Lattice constant a: theory against experiment

UIrSi3 (I4mm)
- lab: 4.172 Å (tetragonal BaNiSn3-type, powder X-ray diffraction)
- calculated, DFT-PBEsol: 4.122 Å

chalcopyrite CuAlSe2 (I-42d)
- lab: 5.602 Å (chalcopyrite)
- lab: 5.617 Å (chalcopyrite, 298 K)
- lab: 5.604 Å
- calculated, revTPSS: 5.587 Å
- calculated, DFT-r2SCAN: 5.595 Å
- calculated, DFT-PBE: 5.647 Å
- calculated, PBE0: 5.634 Å
- calculated, optB86b-vdW: 5.616 Å
- calculated, DFT (LDA): 5.508 Å
- calculated, DFT-HSE06: 5.637 Å
- calculated, optB88-vdW: 5.649 Å

tetragonal scheelite BiVO4
- lab: 5.147 Å (tetragonal scheelite type)
- calculated, DFT-r2SCAN: 5.121 Å
- calculated, PBE0: 5.108 Å
- calculated, DFT (LDA): 5.063 Å
- calculated, LAK: 5.17 Å
- calculated, DFT-HSE06: 5.11 Å
- calculated, B3LYP: 5.16 Å
- calculated, DFT-PBEsol: 5.108 Å
- calculated, DFT-PBE: 5.168 Å

B2 RuSi
- lab: 2.9 Å (α, CsCl type)
- calculated, DFT (LDA): 2.893 Å
- calculated, DFT-PBE: 2.936 Å
- calculated, DFT-PBEsol: 2.91 Å
- calculated, DFT-r2SCAN: 2.915 Å

NaClO3 (P213)
- lab: 6.583 Å (cubic)
- lab: 6.576 Å (295 K)
- lab: 6.568 Å (298 K)
- calculated, B3LYP: 6.649 Å
- calculated, DFT-PBEsol: 6.577 Å
- calculated, DFT-HSE06: 6.62 Å
- calculated, PBE0: 6.618 Å
- calculated, DFT (LDA): 6.375 Å
- calculated, DFT-PBE: 6.707 Å
- calculated, DFT-r2SCAN: 6.539 Å
- calculated, r2SCAN+rVV10: 6.477 Å

Mo3TlTe3 (P63/m)
- lab: 9.434 Å
- lab: 9.441 Å
- calculated, DFT-PBEsol: 9.422 Å
- calculated, DFT-PBE: 9.745 Å

CsCl-type GdAg (Pm-3m)
- lab: 3.649 Å (CsCl type, 298 K)
- calculated, DFT-r2SCAN: 3.65 Å

kutnohorite CaMnC2O6
- lab: 4.873 Å (kutnahorite (dolomite type))
- lab: 4.88 Å (kutnahorite)
- lab: 4.85 Å (kutnohorite)
- calculated, DFT-HSE06: 4.887 Å
- calculated, DFT-PBEsol: 4.878 Å
- calculated, DFT-r2SCAN: 4.895 Å

B2 ZrRh
- lab: 3.295 Å (diffraction)
- calculated, DFT-PBE: 3.294 Å
- calculated, DFT-PBEsol: 3.255 Å
- calculated, DFT-r2SCAN: 3.279 Å

Ba2ScTaO6 (Fm-3m)
- lab: 8.231 Å (X-ray powder diffraction)
- lab: 8.226 Å (powder, synchrotron X-ray diffraction)
- calculated, DFT (LDA): 8.134 Å

C15 ZrFe2 (Fd-3m)
- lab: 7.05 Å (C15)
- lab: 7.073 Å (C15, 298 K)
- lab: 7.04 Å (MgCu2 type (C15))
- calculated, DFT-PBEsol: 6.921 Å
- calculated, DFT-r2SCAN: 7.091 Å
- calculated, PBE0: 7.219 Å
- calculated, MS2: 6.978 Å
- calculated, revPBE+D3: 6.938 Å
- calculated, DFT (LDA): 6.792 Å
- calculated, DFT-HSE06: 7.23 Å
- calculated, rVV10: 7.057 Å

pyrite-type NiS2 (Pa-3)
- lab: 5.676 Å (135 K, diffraction)
- lab: 5.687 Å
- lab: 5.68 Å (cubic)
- lab: 5.676 Å (pyrite)
- calculated, vdW-DF2: 5.905 Å
- calculated, MS2: 5.692 Å
- calculated, DFT-PBE: 5.638 Å
- calculated, DFT (LDA): 5.469 Å
- calculated, rVV10: 5.711 Å
- calculated, DFT-r2SCAN: 5.695 Å
- calculated, DFT-HSE06: 5.743 Å
- calculated, DFT-PBEsol: 5.521 Å

Cs2WI6 (Fm-3m)
- lab: 11.424 Å (single crystal, 296 K, single-crystal X-ray diffraction)
- calculated, DFT-PBEsol: 11.24 Å

LuRu3C (Pm-3m)
- lab: 4.106 Å (powder)
- calculated, DFT-r2SCAN: 4.106 Å

BaGe2P2 (P42mc)
- lab: 7.618 Å (single crystal, X-ray diffraction)
- calculated, DFT-r2SCAN: 7.661 Å

LuBi2O4Cl (P4/mmm)
- lab: 3.823 Å (powder X-ray diffraction)
- calculated, DFT-PBEsol: 3.817 Å
- calculated, DFT-HSE06: 3.827 Å
- calculated, DFT-PBE: 3.855 Å